DFT results

With HSE06, we obtain for CrPt12Zn3 (P4/mmm) (-1.5% biaxial strain in (001), no Poisson relaxation) a calculated band-gap energy of 0.00 eV.
Calculations on C6H2F4O2 (P2_1/c) (under an applied pressure of 1 GPa) with DD-RSH-CAM yield a calculated band-gap energy of 6.59 eV.
Calculations on Fe10CoPd (C2/m) with HSE06 yield a calculated band-gap energy of 0.00 eV.
Calculations on Fe6InGe (P4/mmm) (+1.5% shear strain between [110] and [001]) with r2SCAN yield a calculated band-gap energy of 0.00 eV.
Calculations on TeAsBr (P3m1) (at the lattice parameters of TeAsI) with PBEsol+D3(BJ) yield a calculated band-gap energy of 0.88 eV.
With rVV10, we obtain for C18H4F4N4S4 (P-1) (under an applied pressure of 2 GPa) (remark: doubtful: the cell isn't fully relaxed) a calculated band-gap energy of 0.99 eV.
With r²SCAN-L, we obtain for LaPb2 (Cmmm) a calculated band-gap energy of 0.00 eV.
Calculations on Sr4Mg5La (P4/mmm) with PBEsol yield a calculated band-gap energy of 0.00 eV.
Calculations on Zr6RuRh (I4/mmm) (under biaxial strain of -3.6% in the (001) plane) with PBEsol yield a calculated band-gap energy of 0.00 eV.
Calculations on Rh4Zn3Sn (I4/mmm) with HSE06 yield a calculated band-gap energy of 0.00 eV.
Calculations on Pt2Ni2AgRu3 (I4mm) with HISS yield a calculated band-gap energy of 0.00 eV.
Calculations on bcc Ar (Im-3m) with rVV10 yield a calculated band-gap energy of 8.28 eV. When Ar (solid, Fm-3m) is measured, the band gap is 13.85 eV (exciton series limit, solidified gas, electron energy loss).
Calculations on manganese hexafluorotitanate (P-1) (under biaxial strain of -1% in the (010) plane) with HSE06 yield a calculated band-gap energy of 3.45 eV.
Calculations on UCo5Si3 (P4/mmm) (under biaxial strain of +0.75% in the (001) plane) with HISS yield a calculated band-gap energy of 0.00 eV.
Calculations on LaCoSn4 (Cmcm) (at the lattice parameters of LaCoIn4) with SG4 yield a calculated band-gap energy of 0.00 eV.
With rVV10, we obtain for Ta2PdS6 (C2/m) (+1.5% biaxial strain in the (001) plane) a calculated band-gap energy of 0.00 eV. As measured, Ta2PdS6 (C2/m) has a band gap of 0.82 eV (nanostructure, 3 layers).
Calculations on AgTi4 (R-3m) (at the lattice parameters of AgAl4) with HSEsol yield a calculated band-gap energy of 0.00 eV.
Calculations on Ni5Co2Sn (I4/mmm) (at 10 GPa) with HSE06 yield a calculated band-gap energy of 0.00 eV.
With GW (G0W0@HSE06), we obtain for Sr3ZrTi2O9 (Cmmm) (under an applied pressure of 6 GPa) a calculated band-gap energy of 4.25 eV.
Calculations on silver dithionate (P2_1/m) with HSE06 yield a calculated band-gap energy of 2.41 eV.
With PBEsol+SOC, we obtain for NiAuAl4 (P3m1) (at the lattice parameters of NiCuAl4) a calculated band-gap energy of 0.00 eV.
Calculations on gadolinium titanate (C2/m) with PBEsol yield a calculated band-gap energy of 3.36 eV. Measurements on Gd2Ti2O7 (cubic pyrochlore, Fd-3m) find a band gap of 3.5 eV.
Calculations on Cu2CdGeS2Se2 (C2) with HSE06 yield a calculated band-gap energy of 1.30 eV.
Calculations on LiBa4TaNb2O12 (I4/mmm) (at the lattice parameters of LiSr4TaNb2O12) with MN15 yield a calculated band-gap energy of 5.86 eV.
Calculations on TaWNb2Si4As4 (I4mm) with HSE06 yield a calculated band-gap energy of 0.00 eV.
With r2SCAN, we obtain for NaTaO2 (P6_3/mmc) a calculated band-gap energy of 1.84 eV.
Calculations on Lu3FeO6 (Cmc2_1) with LC-ωPBE yield a calculated band-gap energy of 9.43 eV.
Calculations on AgAlSTe (I2_12_12_1) with M11 yield a calculated band-gap energy of 6.48 eV.
Calculations on Cs3PO2S2 (Imm2) with HSE06 yield a calculated band-gap energy of 4.23 eV.
With WC, we obtain for FeIr2Co (Pmmn) a calculated band-gap energy of 0.00 eV.
Calculations on MgZr3Ir2NiIn2 (Amm2) with SOGGA yield a calculated band-gap energy of 0.00 eV.
Calculations on KLaO2 (P63/mmc) with GW (G0W0@PBE) yield a calculated band-gap energy of 5.20 eV.